Computed values

GaAl2N2As [P3m1], +0.75% biaxial strain in the (10-10) plane | r²SCAN | lattice constant c: 17.07 Å | density: 4.472 g/cm³ | mean distance to the nearest neighbour: 2.014 Å | shortest distance from N to its first shell of neighbours: 1.904 Å | longest distance from N to its first shell of neighbours: 2.007 Å | strain normal to the (10-10) plane: -0.637 %
Al3Ga3As2Sb4 [P3m1], biaxially strained by -0.8% in the (10-10) plane | r²SCAN | lattice constant c: 20.82 Å | density: 4.767 g/cm³ | mean distance to the nearest neighbour: 2.555 Å | shortest distance from As to its first shell of neighbours: 2.455 Å | longest distance from As to its first shell of neighbours: 2.562 Å | strain normal to the (10-10) plane: 0.542 %
C9H9ClO3 [P21], at 0.5 GPa | r2SCAN+D3(BJ) (remark: doubtful: two programs disagree under rVV10) | lattice constant c: 10.43 Å; vs experiment: C9H9ClO3 (P21): a = 6.377, b = 6.972, c = 10.514 Å (122 K, on the paper's own axes)
W5AlTa4 [P4/mmm], biaxially strained by -1.2% in the (100) plane | r²SCAN | lattice constant c: 15.21 Å | density: 16.98 g/cm³ | mean distance to the nearest neighbour: 2.759 Å | shortest distance from Al to its first shell of neighbours: 2.679 Å | longest distance from Al to its first shell of neighbours: 3.317 Å | strain normal to the (100) plane: 1.222 %
Al5NiMn4 [P4/mmm], biaxially strained by -1% in the (100) plane | r²SCAN | lattice constant c: 17.29 Å | density: 5.330 g/cm³ | mean distance to the nearest neighbour: 2.574 Å | shortest distance from Al to its first shell of neighbours: 2.468 Å | longest distance from Al to its first shell of neighbours: 2.749 Å | strain normal to the (100) plane: 0.446 %
CaCuAsF [P4/nmm], +0.5% uniaxial strain along [100] | r²SCAN | lattice constant c: 9.058 Å | density: 5.015 g/cm³ | mean distance to the nearest neighbour: 2.382 Å | shortest distance from Ca to its first shell of neighbours: 2.316 Å | longest distance from Ca to its first shell of neighbours: 2.322 Å | mean transverse strain: -0.189 %
KSnAs [P63mc], -2% biaxial strain in the (10-10) plane | r²SCAN | lattice constant c: 12.55 Å | density: 4.186 g/cm³ | mean distance to the nearest neighbour: 2.895 Å | shortest distance from Sn to its first shell of neighbours: 2.710 Å | longest distance from Sn to its first shell of neighbours: 2.738 Å | strain normal to the (10-10) plane: 1.180 %; vs experiment: unstrained KSnAs (P63mc): a = 4.1, c = 12.824 Å (298 K, powder XRD)
SnZn5Se5Te [P3m1] | r²SCAN (remark: doubtful) | lattice constant c: 21.82 Å
AlB2 [P6/mmm], +1% [1-100] uniaxial strain | r²SCAN | lattice constant c: 3.268 Å | density: 3.153 g/cm³ | mean distance to the nearest neighbour: 1.948 Å | shortest distance from B to its first shell of neighbours: 1.732 Å | longest distance from B to its first shell of neighbours: 1.744 Å | mean transverse strain: -0.065 %; vs experiment: unstrained AlB2 (hexagonal, P6/mmm): a = 3, c = 3.24 Å, density 3.19 g/cm³ (X-ray)
NiBaO3 [P6_3mc], biaxially strained by +1% in the (10-10) plane | PBEsol | lattice constant c: 4.838 Å | density: 6.170 g/cm³ | mean distance to the nearest neighbour: 2.057 Å | shortest distance from Ba to its first shell of neighbours: 2.797 Å | longest distance from Ba to its first shell of neighbours: 3.560 Å | strain normal to the (10-10) plane: -0.496 %; vs experiment: unstrained NiBaO3 (P63mc): c = 4.83 Å
RhRb3O4 [I4/mmm], -2% [100] uniaxial strain | r²SCAN | lattice constant c: 7.361 Å | density: 4.508 g/cm³ | mean distance to the nearest neighbour: 2.240 Å | shortest distance from O to its first shell of neighbours: 1.852 Å | longest distance from O to its first shell of neighbours: 1.852 Å | mean transverse strain: 0.687 %
laitakarite (Bi4Se3) [R-3m], -2% biaxial strain in the (10-10) plane | r2SCAN+D3(BJ) | lattice constant c: 39.97 Å | density: 8.503 g/cm³ | mean distance to the nearest neighbour: 2.934 Å | shortest distance from Bi to its first shell of neighbours: 2.869 Å | longest distance from Bi to its first shell of neighbours: 3.078 Å | strain normal to the (10-10) plane: 1.725 %; vs experiment: unstrained Bi4Se3 (hexagonal axes, R-3m): a = 4.27, c = 40 Å (single crystal, X-ray diffraction)